{"compound": "Sr4AuInN2", "space_group": "Amm2", "system": "+2.4% uniaxial strain along [100]", "method": "PBEsol", "atomic volume [Å3/atom]": 24.4}
{"compound": "orthorhombic CoPtPdNi", "space_group": "#65", "system": "uniaxially strained by +1% along [001]", "method": "EAM (force field)", "atomic volume [Å3/atom]": 12.9}
{"compound": "trigonal Cd6SeS2Te3", "space_group": "#157", "method": "PBE", "atomic volume [Å3/atom]": 31.3}
{"compound": "monoclinic Au (gold)", "space_group": "#12", "experiment": "Au (Fm-3m): volume 16.88 Å³/atom (293 K, diffraction)", "method": "EAM (force field)", "remark": "doubtful", "atomic volume [Å3/atom]": 17.0}
{"compound": "hexagonal Mg2PCl", "space_group": "#187", "method": "PET-MAD-S 1.6 (machine-learned potential)", "atomic volume [Å3/atom]": 22.8}
{"compound": "trigonal InGa2P3", "space_group": "#156", "system": "biaxial ε∥ = -3.6%, (11-20) plane", "method": "GFN1-xTB (tight binding)", "atomic volume [Å3/atom]": 22.5}
{"compound": "BiAlO3", "space_group": "P63/mmc", "method": "PET-OMat-S (machine-learned potential)", "atomic volume [Å3/atom]": 13.1}
{"compound": "Ti5NbC3N3", "space_group": "Cm", "system": "-0.8% uniaxial strain along [100]", "method": "PBEsol", "atomic volume [Å3/atom]": 9.8}
{"compound": "hexagonal MoAg", "space_group": "#187", "method": "r²SCAN", "atomic volume [Å3/atom]": 16.3}
{"compound": "AuTaN2", "space_group": "R-3m", "method": "PBE", "atomic volume [Å3/atom]": 13.6}
{"compound": "3R-MoSSe", "system": "biaxial ε∥ = -1%, (0001) plane", "method": "SevenNet-0+D3(BJ) (machine-learned potential)", "atomic volume [Å3/atom]": 18.3}
{"compound": "monoclinic Ba2LaNbO6", "space_group": "#12", "experiment": "volume 16.10 Å³/atom (diffraction)", "method": "PET-MAD-S 1.6 (machine-learned potential)", "atomic volume [Å3/atom]": 16.2}